Computed values

DFT-PBEsol run on KAu2 [Imma] finished: volume = 24.5 A^3/atom; vs expt.: KAu2 (P63/mmc): volume = 22.34 Å³/atom (diffraction)
DFT-r2SCAN run on W3S8O [Cmmm], at 8 GPa finished: volume = 24.2 A^3/atom
BEEF-vdW run on Ba4LiZn3Ge4 [I-42m] finished: volume = 27.6 A^3/atom
DFT-r2SCAN run on HfScZnGa [F-43m] finished: volume = 18.0 A^3/atom
DFT-HSE06 run on PtPdSi4 [P4/mmm], at 15 GPa finished: volume = 14.6 A^3/atom
Stillinger-Weber (force field) run on Cd4HgSTe4 [R3m] finished: volume = 31.9 A^3/atom
r2SCAN+D3(BJ) run on SrSiAs2 [I-42d] finished: volume = 24.9 A^3/atom
DFT-PBEsol run on CsRb3C4N4 [Fmm2] finished: volume = 26.8 A^3/atom